Al3GaIn2N6 (P31m) / MACE-MPA-0+D3(BJ) (machine-learned potential) / lowest optical phonon at the zone centre (negative if imaginary) 134.3 cm⁻¹
Sc2GaAlO6 (R3) / GW (G₀W₀@PBE) / theoretical smallest direct gap 6.965 eV
Ir3O6V (R3) / GGA-PBE / net moment 0.20 μB/atom
AgO2Sb (P4mm) / PBE+D3(BJ) / mean electron mass 0.63 m_e
ordered Mg0.5Zn0.5O (P-4m2), external pressure of 5 GPa / GW (G₀W₀@PBEsol) / theoretical band gap 3.95 eV; vs measured: Mg0.5Zn0.5O (alloy): band gap = 4.5 eV (film)
ZrNb2MoN4 (Cm), +1% biaxial strain in the (100) plane / PET-OMat-S (machine-learned potential) / energy relative to the unstrained cell 3.257 meV/atom / mean in-plane stress, positive in tension 4.377 GPa
EuNiIn4 (P21/m) / PBE+U / energy of formation -0.33 eV/atom
Hf2ZrTiO8 (Amm2) / MACE-MPA-0 (machine-learned potential) / volume 11.2 Å³/atom
MgMnOSe (Pm), biaxially strained by -1% in the (010) plane / GGA-PBE / theoretical band gap 0.00 eV
CuGaO2 (P3m1) / SevenNet-0 (machine-learned potential) / energy of formation -1.08 eV/atom
AlB2N3 (P63/mmc) / GGA-PBEsol / mean electron mass 0.71 m_e
AlGa2N3 (P3m1), +2.25% [1-100]/[0001] shear strain / GGA-PBE / theoretical smallest direct gap 2.116 eV; vs measured: AlGa2N3 (alloy, P63mc): band gap = 4.09 eV (film, photoluminescence peak)
Ni2Si2Y (I4/mmm) / DFT-LDA / density of states within about 0.2 eV of the Fermi level 0.609 states/eV per atom
ordered EuS0.5Te0.5 (P4/mmm), under uniaxial strain of -2% in the [001] direction / GGA-PBE / net moment 3.49 μB/atom
Co3FeS8 (R-3), +2% biaxial strain in (0001), no Poisson relaxation / DFT-LDA / net moment 0.25 μB/atom
N3NbTa2 (P-6) / MACE-MPA-0 (machine-learned potential) / bulk modulus 362 GPa
B2Mn (P6/mmm) / GGA-PBE / theoretical band gap 0.00 eV; vs measured: band gap = 0 eV (a metal, no gap)
GeO8PbSiSn (Imm2) / GGA-PBEsol / density 7.120 g/cm³ / mean distance to the nearest neighbour 1.871 Å / lattice constant a 6.443 Å / lattice constant b 6.583 Å / lattice constant c 6.099 Å / mean distance from the Pb site to its 6 nearest neighbours 2.126 Å
Rb2ZnV2O7 (Cc) / PBE+U / lattice constant a 7.460 Å / lattice constant b 14.33 Å / lattice constant c 10.04 Å / β of the conventional cell 109.6 °
I3PbTl (Pm-3m), external pressure of 4 GPa / rVV10 / theoretical band gap 0.68 eV; vs measured: I3PbTl (Cmcm) at ambient pressure: band gap = 2.23 eV (powder, 295 K, diffuse reflectance)
BaO3Ti (P63/mmc) / WC / theoretical smallest direct gap 1.614 eV; vs measured: BaO3Ti (P4mm): smallest direct gap = 3.05 eV (298 K, optical absorption)
CoPt2RuSi4 (Pm) / GGA-PBEsol / density of states within about 0.2 eV of the Fermi level 0.276 states/eV per atom / spin polarisation near the Fermi level 8.44 % / largest spin moment on one atom 0.133 μB
MgO6Zn5 (P3m1), +3% biaxial strain in (10-10), no Poisson relaxation / GGA-PBEsol / mean distance to the nearest neighbour 2.008 Å / shortest distance from Mg to its first shell of neighbours 1.996 Å / longest distance from Mg to its first shell of neighbours 2.034 Å
NaAuRe2O8 (I-4), at 3 GPa / GGA-PBEsol / theoretical band gap 1.10 eV